Calculated properties

Calculations on CdHg₃Sb₄S₈Cl₄ (Pm) with PET-OMat-S+D3(BJ) (machine-learned potential) yield an enthalpy of formation of -0.6 eV/atom.
With SevenNet-l3i5 (machine-learned potential), we obtain for PbZrSeS₂ (Pm) (remark: doubtful: it includes the strain energy of another functional's geometry) an enthalpy of formation of -1.0 eV/atom.
Calculations on Ir₃RuRh₆Ni₂Al₁₂ (Fmm2) with DFT-PBE yield an enthalpy of formation of -0.9 eV/atom.
With PBE+D3, we obtain for In₂Ga₂AlAs₃P₂ (Cm) an enthalpy of formation of -0.4 eV/atom.
Calculations on Al₅As₂Sb₃ (I-4m2) with DFT-PBE (remark: doubtful: it includes the strain energy of another functional's geometry) yield an enthalpy of formation of -0.3 eV/atom.
Calculations on Ti₂ZrSe₄Te₂ (C2/m) with PET-OMat-S (machine-learned potential) (remark: doubtful: it includes the strain energy of another functional's geometry) yield an enthalpy of formation of -1.0 eV/atom.
Calculations on a 2D form of Sn₂PbGeSe₄ with DFT (LDA) (remark: doubtful) yield an enthalpy of formation of -0.3 eV/atom.
With PET-OMat-S (machine-learned potential), we obtain for YAg₂ (I4/mmm) an enthalpy of formation of -0.3 eV/atom. As measured, it has a formation enthalpy of -79.8 kJ/mol (high-temperature direct synthesis calorimetry).
With DFT (LDA), we obtain for As₂Se₃ (arsenic triselenide) (C2/m) (remark: doubtful: it includes the strain energy of another functional's geometry) an enthalpy of formation of -0.1 eV/atom. Measurements on As2Se3 (P21/c) find a formation enthalpy of -85.9 kJ/mol (at 298 K, by fluorine combustion calorimetry).
Calculations on Y₃AsP₂ (Immm) with DFT-PBEsol yield an enthalpy of formation of -1.6 eV/atom.
With r2SCAN+D4, we obtain for a 2D form of AsPS₃ (P2₁/c) (1-layer-thick film) (remark: doubtful: it includes the strain energy of another functional's geometry) an enthalpy of formation of -0.2 eV/atom.
With r2SCAN+D4, we obtain for Ag4Bi4Se7S (R3m) an enthalpy of formation of -0.3 eV/atom.
Calculations on a 2D form of In₂SeS (R3m) (1-layer-thick film) with optB88-vdW (remark: doubtful: it includes the strain energy of another functional's geometry) yield an enthalpy of formation of -0.5 eV/atom.
Calculations on TiSSe (P3m1) with PBE+D3(BJ) yield an enthalpy of formation of -1.3 eV/atom.
With r2SCAN+rVV10, we obtain for Na₂PdC₂ (P-3m1) (remark: doubtful: it includes the strain energy of another functional's geometry) an enthalpy of formation of 0.0 eV/atom.
With PBE+D3(BJ), we obtain for AlGaAs₂ (Cm) (remark: doubtful: it includes the strain energy of another functional's geometry) an enthalpy of formation of -0.4 eV/atom.
With PET-OMat-S (machine-learned potential), we obtain for Cs₃KTa₂Cl₁₂ (P-4m2) an enthalpy of formation of -1.8 eV/atom.
Calculations on 3R-molybdenum disulfide with DFT-r2SCAN (remark: doubtful: it includes the strain energy of another functional's geometry) yield an enthalpy of formation of -1.0 eV/atom. In experiments on MoS2 (molybdenite, C7, P63/mmc), the formation enthalpy is -276.1 kJ/mol (298.15 K).
Calculations on Mg₂Zn₂SSeTe₂ (Pm) with PET-OMat-S (machine-learned potential) yield an enthalpy of formation of -0.8 eV/atom.
Calculations on Ga₂PAs (C2/m) with DFT-PBE yield an enthalpy of formation of -0.2 eV/atom.
Calculations on GdY₂N₃ (P-3m1) with DFT-PBEsol yield an enthalpy of formation of -1.8 eV/atom.
Calculations on alpha-molybdenum digermanide with DFT-PBEsol yield an enthalpy of formation of -0.3 eV/atom.
With r2SCAN+rVV10, we obtain for Pb₂Ti₂O₅S (Amm2) an enthalpy of formation of -2.3 eV/atom.
Calculations on In₂Ga₃AsN₄ (P1) with PET-MAD-S 1.6 (machine-learned potential) yield an enthalpy of formation of -0.3 eV/atom.